First-principles data

Task: estimate the PET-MAD-S 1.6 (machine-learned potential) result for BAl4As4Sb [I-4m2, No. 119].
Answer: lowest optical phonon frequency at Γ (imaginary shown as negative) 62.88 cm-1

Q: What does PBEsol give for YScInN3 [P3m1, No. 156] ((10-10)-plane biaxial strain: -1.5%)?
A: The strain energy is 7.188 meV per atom and the average of the two in-plane principal stresses (tension taken as positive) is -6.054 GPa.

Q: What does HSE06 give for CdS [C2, No. 5]?
A: The calculated band-gap energy is 1.60 eV.
In experiments on CdS (P63mc), the band gap is 2.42 eV.

Q: What does PBEsol+D3(BJ) give for LiZnSbO4 [I-4]?
A: The calculated band-gap energy is 1.98 eV.

Task: estimate the r2SCAN result for CsRbCa2Bi2 [P4mm, No. 99].
Answer: ε_s 10.9

Q: What does HSE06 give for Cu2InGaSe3S [Cm, No. 8]?
A: The calculated band-gap energy is 0.97 eV.

Q: What does r2SCAN give for Si2CGe [P6_3mc, No. 186] ((0001)-plane biaxial strain: -1.5%)?
A: The a is 3.407 Å, the lattice constant c is 11.83 Å, the ρ_calc is 3.930 g cm⁻³, the average nearest-neighbor distance ⟨d_NN⟩ is 2.030 Å, the shortest Si–neighbor distance in the first coordination shell is 1.914 Å and the largest Si–ligand distance in the first coordination shell is 2.040 Å.

Q: What does r2SCAN give for CeCoSiGe2 [I4mm]?
A: The ρ_calc is 7.202 g cm⁻³, the average nearest-neighbor distance ⟨d_NN⟩ is 2.421 Å, the avg. NN distance (Ge) is 2.328 Å and the avg. NN distance (Si) is 2.191 Å.

Task: estimate the PET-OMat-S (machine-learned potential) result for K3TaTe4 [I-43m, No. 217].
Answer: heat of formation -0.78 eV per atom

Q: What does evGW0@r2SCAN give for Mg2TiO4 [P-3m1, No. 164]?
A: The calculated band-gap energy is 7.40 eV.

Q: What does HSE06 give for V4Ir [C2/m] (remark: without LO-TO splitting)?
A: The ω_max(Γ) is 333 cm-1.

Q: What does PBEsol give for Nb4C2SiSn [P-6m2] (remark: without LO-TO splitting)?
A: The ω_max(Γ) is 631 cm-1.

Task: estimate the PBEsol result for ZnSbAs [P3m1, No. 156] (lattice fixed to that of HgSbAs).
Answer: lowest optical phonon frequency at Γ (imaginary shown as negative) 63.72 cm-1

Q: What does r2SCAN give for Sc4Al3N7 [R3m]?
A: The ρ_calc is 4.239 g cm⁻³, the average nearest-neighbor distance ⟨d_NN⟩ is 2.141 Å, the a is 3.054 Å, the lattice constant c is 52.21 Å and the average Al-site bond length (6 nearest neighbors) is 2.098 Å.

Q: What does HSE06 give for W3MoSe2Te6 [P3m1, No. 156]?
A: The calculated direct band gap is 0.601 eV.

Q: What does PBEsol give for GdGa3O6 [C2/m, No. 12] (remark: doubtful)?
A: The directional harmonic mean hole mass ⟨1/m_h*⟩⁻¹ is 1.690 m_0.

Task: estimate the PET-MAD-S 1.6 (machine-learned potential) result for NiSi [Pmmn] (remark: without LO-TO splitting).
Answer: ω_max(Γ) 426 cm-1
When NiSi (Pnma) is measured, the highest zone-centre phonon is 398 cm⁻¹ (film, Raman scattering at room temperature).

Task: estimate the PBEsol result for zinc blende BeS ((110)-plane biaxial strain: +2%).
Answer: strain energy 7.457 meV per atom and average of the two in-plane principal stresses (tension taken as positive) 4.163 GPa

Q: What does HSE06 give for CdZn3Se4 [R3m] (at 3 GPa)?
A: The lowest optical phonon frequency at Γ (imaginary shown as negative) is 31.92 cm-1.

Q: What does LAK give for TiAuIn [F-43m, No. 216]?
A: The calculated band-gap energy is 0.64 eV.

Q: What does HISS give for Th3S3H3IBr2 [Cm, No. 8]?
A: The calculated band-gap energy is 4.66 eV.

Task: estimate the LDA (VWN) result for BaPb2SrO4 [Cmmm, No. 65] (remark: doubtful).
Answer: directional harmonic mean hole mass ⟨1/m_h*⟩⁻¹ 0.141 m_0

Task: estimate the PET-OMAD-S (machine-learned potential) result for Ti2RhPdGa2 [P-6m2, No. 187].
Answer: elastic stiffness coefficient c44 14.61 GPa, ν_H 0.389, longitudinal acoustic velocity (polycrystalline average) 4.912 km s⁻¹, v_t (polycrystal) 2.096 km s⁻¹ and elastic-constant Debye temperature T_D 289.1 K

Q: What does optB88-vdW give for ordered PbSe0.5Te0.5 [R-3m, No. 166] ((0001)-plane biaxial strain: +3%)?
A: The strain energy is 10.97 meV per atom and the average of the two in-plane principal stresses (tension taken as positive) is 1.679 GPa.